crystal & space group & system & method & remark & result & measured \\
\hline
Cd3Zn2S3Se2 & R3m & (11-20) surface, 8.1 Å film & PBEsol & - & surface energy per unit area 0.4 J/m^2 & - \\
TaWMo2 & Fm-3m & - & PET-OMAD-S (machine-learned potential) & - & lowest zone-centre optic mode frequency (negative when imaginary) 161.0 cm^-1 & - \\
AlGa2AsSb2 & - & (010) slab, film thickness ca. 9 Å, Miller indices {100} in the underlying tetragonal lattice, P substitution at the outermost As positions & TPSS & - & calculated electronic band gap 0.8 eV & - \\
ScGaO3 & R3c & (11-20) surface, 10.3 Å film & LDA & doubtful: it includes the strain energy of another functional's geometry & surface energy per unit area 1.7 J/m^2 & - \\
HfZrSe4 & P-3m1 & Br substituting for Se (site 1 of 4), 1 in 24 & rev-vdW-DF2 & doubtful: the moment doesn't fit the electron count, so bands are partly filled on this k-mesh & calculated HOMO-LUMO gap 0.000 eV & - \\
Ga2Al2As3Sb & R3m & - & PET-MAD-S 1.6 (machine-learned potential) & - & volume per atom 24 Å³ per atom & - \\
orthorhombic Cd2MgS3 & No. 44 & (010) surface plane, slab thickness = 12.2 Å & PBE & - & conduction band minimum below the vacuum level 4.3 eV & - \\
FeSi-type manganese silicide & - & - & PBE & - & volume per atom 12 Å³ per atom & volume = 11.82 Å³/atom (diffraction) \\
MnP-type platinum monogermanide & - & (001) surface plane, slab thickness = 9.3 Å & PBE & - & surface energy per unit area 1.1 J/m^2 & - \\
tetragonal VHfSi & No. 129 & - & PBEsol & - & density of electronic states g(E) within roughly 0.4 eV on either side of the Fermi level 0.479 states/eV per atom & - \\
ilmenite-type ZnTiO3 & R-3 & (0001) surface, 4.6 Å film & PBEsol & - & calculated electronic band gap 2.8 eV & bulk ZnTiO3 (R-3): band gap = 3.1 eV \\
D0a Ni3Ta & - & (001) surface plane, slab thickness = 9.0 Å & r2SCAN & - & density of electronic states g(E) within roughly 0.2 eV on either side of the Fermi level 0.578 states/eV per atom & - \\
orthorhombic ZnCd2S2Se & No. 44 & (100) surface plane, slab thickness = 4.1 Å & PET-OMat-S+D3(BJ) (machine-learned potential) & - & surface energy per unit area 0.5 J/m^2 & - \\
rhombohedral ScLuY2O6 & No. 146 & - & SevenNet-l3i5 (machine-learned potential) & - & elastic stiffness constant C44 54.62 GPa; Poisson's ratio (Voigt–Reuss–Hill average) 0.267; speed of sound (longitudinal, polycrystalline) 6.145 km/s; transverse acoustic velocity v_T in polycrystalline form 3.466 km/s; Debye temperature Θ_D from the average sound velocity 466.6 K & - \\
orthorhombic AlGaAs2 & No. 31 & (100) surface plane, slab thickness = 8.1 Å & r2SCAN & - & mean distance to the closest neighbouring atom 2.431 angstrom; film thickness (nucleus to nucleus) 6.500 angstrom; minimum interatomic distance 2.418 angstrom & - \\
R8 germanium & No. 148 & (11-20) surface plane, 7.5 Å layer with hydrogen surface passivation & MACE-MPA-0 (machine-learned potential) & - & surface energy referenced to the bulk and molecular H2 0.255 J/m^2 & - \\